Simulation summary

Measurements on ZrSiO4 (zircon, tetragonal, I41/amd) find a highest zone-centre phonon of 1008 cm⁻¹ (Raman spectroscopy). With DFT-PBEsol, we obtain for cubic zirconium(IV) silicate (ZrSiO4) (F-43m) (remark: without LO-TO splitting) a maximum zone-center phonon frequency (no LO-TO splitting) of 1042 1/cm. Calculations on tetragonal SnCs2GeCl6 (P4/m) with DFT-r2SCAN yield a computed direct gap Eg,dir of 0.719 eV. With HSE06@PBE, we obtain for orthorhombic indium aluminum phosphide InAl2P3 (Imm2) (lattice parameters set to InAl2As3 values) a computed Eg of 1.91 eV. With rev-vdW-DF2, we obtain for SnGeSe2 (Pmc21) (remark: doubtful: the k-points may have missed a band edge, or a crossing of bands) an electron effective mass of 0.24 m_e. With DFT-PBEsol, we obtain for tetragonal intermetallic CePd2Ga2 (P4/nmm) ((110) biaxial strain, ε = -0.75%) a strain perpendicular to the (110) plane of 1.345 %. With DFT-PBE, we obtain for tetragonal strontium lead titanium oxide SrPbTi2O6 (P4/mmm) ((001) biaxial strain, ε = -2.4%) a volume of 12.0 Å³/atom. With SevenNet-0 (machine-learned potential), we obtain for Hf2CSi (R-3m) (+1% biaxial strain in the (0001) plane) an elastic strain energy of 2.174 meV atom⁻¹ and a mean in-plane normal stress in the tension-positive convention of 2.189 GPa. With MACE-MPA-0 (machine-learned potential), we obtain for ScSr2NbO6 (P4/mmm) a compression modulus of 147 GPa. Calculations on CoF2 (P42/mnm) with SevenNet-l3i5 (machine-learned potential) yield a lowest Γ-point phonon frequency excluding acoustic modes (imaginary reported as negative) of 57.49 1/cm. With DFT-r2SCAN, we obtain for monoclinic Ga2AlInAsBi3 (Cm) (uniaxial strain ε = -1% along [010]) a computed Eg of 0.00 eV. Calculations on hexagonal europium nickel boride Eu3Ni7B2 (P-6m2) with PBE+U yield a volume of 14.7 Å³/atom. With MACE-MPA-0 (machine-learned potential), we obtain for CoPtNi (Imm2) (-2% biaxial strain in the (001) plane) a volume of 12.5 Å³/atom. Calculations on tetragonal strontium titanium tin oxide Sr2TiSnO6 (I4/m) with r²SCAN+rVV10 (remark: without LO-TO splitting) yield a maximum zone-center phonon frequency (no LO-TO splitting) of 815 1/cm. With PET-OMat-S (machine-learned potential), we obtain for PdCu2Sn (P-6m2) (remark: without LO-TO splitting) a maximum zone-center phonon frequency (no LO-TO splitting) of 261 1/cm. With DFT-PBE, we obtain for trigonal Ag3Li3NAs (P3m1) a density of states within about 0.2 eV of the Fermi energy of 0.127 states/eV per atom. Calculations on a freestanding sheet of MoSeTe (in-plane εxx = εyy = +0.5%) with DFT-PBE yield a ⟨dNN⟩ of 2.614 Å, a thickness excluding van der Waals radii of 3.466 Å, a shortest Te–neighbor distance in the first coordination shell of 2.721 Å and a first-shell Te bond distance (max.) of 2.721 Å.